First-principles data

Cs2Ti2O5 (R-3m)
functional: r2SCAN+rVV10
volume: 19.5 Å³ per atom

LiZnGa (No. 164)
functional: r²SCAN
volume: 15.7 Å³ per atom

Na3Hg6Sn4F23 (No. 5)
functional: r²SCAN
volume: 17.8 Å³ per atom

Cs2InBiH2 (No. 44)
functional: r²SCAN
volume: 32.1 Å³ per atom

Li4LaAsI4 (No. 139)
functional: r2SCAN+rVV10
volume: 31.0 Å³ per atom

BaSeS (No. 9)
functional: vdW-DF-cx
volume: 30.4 Å³ per atom

Na8PdBi7Sb2 (P4/mmm)
functional: r2SCAN+rVV10
volume: 26.5 Å³ per atom

CaNiAu2 (No. 63)
functional: r²SCAN
volume: 18.5 Å³ per atom

NaAlSi3O8 (No. 5)
functional: r²SCAN
volume: 14.3 Å³ per atom
observed: NaAlSi3O8 (P-1): volume = 12.77 Å³/atom (diffraction)

Rh3InPbS2 (R-3m)
functional: r²SCAN
volume: 18.4 Å³ per atom

KPbHS2 (No. 160)
functional: r2SCAN+rVV10
volume: 24.1 Å³ per atom

Sc(SCN)Cl2 (No. 26)
functional: r2SCAN+rVV10
volume: 21.4 Å³ per atom

Ti2Ag2Al (No. 139)
functional: PBEsol
volume: 16.4 Å³ per atom

ordered Ga0.5Al0.5Cl2 (No. 125)
functional: r2SCAN+D4
volume: 26.6 Å³ per atom

cesium platinide (Cs2Pt) (No. 164)
functional: HSE06+D3
volume: 40.3 Å³ per atom

Zr2TiTaP2 (No. 71)
functional: r²SCAN
volume: 16.8 Å³ per atom

HfPd (Pm-3m)
functional: r²SCAN
volume: 18.0 Å³ per atom

montroydite (HgO) (Pnma)
functional: PBEsol
volume: 16.4 Å³ per atom
observed: volume = 16.07 Å³/atom (diffraction)

SnP2S6 (No. 5)
functional: r2SCAN+rVV10
volume: 22.8 Å³ per atom

In3AsSe3 (No. 156)
functional: HSE06+D3
volume: 26.4 Å³ per atom

ThRh3B (P63/mmc)
functional: r²SCAN
volume: 15.5 Å³ per atom

Li3Pd4Pb (No. 123)
functional: PBEsol
volume: 14.4 Å³ per atom

ZrTiOs2 (P4/mmm)
functional: r²SCAN
volume: 16.1 Å³ per atom

V2RuIr (I4/mmm)
functional: PBE
volume: 13.8 Å³ per atom